DFT (PBEsol) run on RhNiAl2 [P4/mmm, #123], -3.6% biaxial strain parallel to (001) finished: lowest optical-branch frequency at the BZ center (negative for an imaginary mode) = 152.6 1/cm
PET-MAD-S 1.6 (machine-learned potential) run on Zn3BiPAs2 [P-6m2, #187] (remark: without LO-TO splitting) finished: highest phonon wavenumber at q = 0 (without LO–TO splitting) = 334 1/cm
rigid-ion Morse (force field) run on ordered Sn0.5Si0.5O2 [P321, #150] (remark: without LO-TO splitting) finished: highest phonon wavenumber at q = 0 (without LO–TO splitting) = 1046 1/cm
DFT (PBEsol) run on RuCoPtAg [Pmmm, #47], 1.5 GPa finished: total magnetic moment per atom = 0.82 Bohr magnetons per atom
DFT (r2SCAN) run on ZrMn6Sn6 [P6/mmm, #191] (remark: doubtful: the average over energy may be far from the value at the Fermi level itself, and can even change the other way) finished: density of states N(E) averaged over approximately EF ± 0.4 eV = 0.507 states/eV per atom, near-EF spin polarization = 0.89 %
DFT (PBEsol) run on CoCuSi2 [Pmc2_1, #26], +1% biaxial strain parallel to (001) finished: cell volume per atom = 12.3 Å³ per atom
TPSS run on Cd3S2Se [Cm, #8] finished: computed bandgap energy = 1.14 eV
DFT-LDA run on YGaN2 [P3m1, #156] finished: CBM effective mass = 0.19 mₑ
AM05 run on ordered Zr0.2Ti0.8N [Immm, #71], 1.5 GPa finished: cell volume per atom = 9.8 Å³ per atom
PBE+U run on Li3Mn4NiO8 [C2/m, #12] finished: total magnetic moment per atom = 0.19 Bohr magnetons per atom
DFT (PBEsol) run on δ-WN finished: unit-cell parameter a = 2.847 Å, c-axis length = 2.878 Å, crystal density = 16.26 g/cm³, average nearest-neighbor distance ⟨dNN⟩ = 2.185 Å, shortest W nearest-neighbor distance = 2.185 Å [measured: a = 2.893, c = 2.826 Å (delta, hexagonal), density = 15940 kg/m³ (hexagonal)]
DFT (PBE) run on ScY2AlN4 [P-42m, #111] finished: elastic stiffness coefficient c13 = 118.3 GPa, elastic stiffness coefficient c33 = 138.7 GPa, elastic stiffness coefficient c44 = 53.77 GPa
PET-MAD-S 1.6+D3(BJ) (machine-learned potential) run on AgInSeS [I2_12_12_1, #24], +2% biaxial strain parallel to (010) finished: cell volume per atom = 25.9 Å³ per atom
DFT (PBE) run on Pt5CdAs [P4/mmm, #123] finished: density of states N(E) averaged over approximately EF ± 0.2 eV = 0.444 states/eV per atom
DFT (PBEsol) run on WTi2VS8 [Cmm2, #35], +1.2% biaxial strain parallel to (001) finished: cell volume per atom = 18.4 Å³ per atom
SevenNet-0 (machine-learned potential) run on fcc Co finished: B0 = 123 GPa [measured: bulk modulus = 182 GPa (300 K)]
SevenNet-0 (machine-learned potential) run on SnHfO4 [P-42_1m, #113] finished: cell volume per atom = 12.7 Å³ per atom
DFT (PBEsol) run on IrPt2NiSi4 [Pm, #6], +1.5% biaxial strain parallel to (100) finished: cell volume per atom = 14.3 Å³ per atom
DFT (r2SCAN) run on cubic perovskite LaFeO3 finished: total magnetic moment per atom = 0.83 Bohr magnetons per atom [measured: LaFeO3 (orthorhombic perovskite, Pnma): saturation moment per atom = 0.0088 μB (single crystal, in a saturating field, weak ferromagnetic moment of canted antiferromagnet)]
MACE-MPA-0 (machine-learned potential) run on MgTeO [R3] finished: cell volume per atom = 17.8 Å³ per atom
DFT (r2SCAN) run on HfZr2TiSi4 [Pmm2], at 6 GPa finished: unit-cell parameter a = 3.739 Å, unit cell dimension b = 7.503 Å, c-axis length = 4.689 Å, crystal density = 6.578 g/cm³, average nearest-neighbor distance ⟨dNN⟩ = 2.643 Å, minimum distance from Hf to its nearest neighbors = 2.733 Å
DFT (PBE) run on SnZn4S5 [R3m] finished: heat of formation = -0.69 eV/atom
GFN1-xTB (tight binding) run on BAs [P63/mmc], +0.5% biaxial strain in the (0001) plane finished: cell volume per atom = 17.3 Å³ per atom [measured: unstrained BAs (F-43m): volume = 13.63 Å³/atom (diffraction)]
DFT (PBEsol) run on WTi2VO8 [Pmmm] finished: density of states N(E) averaged over approximately EF ± 0.4 eV = 0.497 states/eV per atom, near-EF spin polarization = 51.04 %, max. atomic spin moment ms = 1.028 μ_B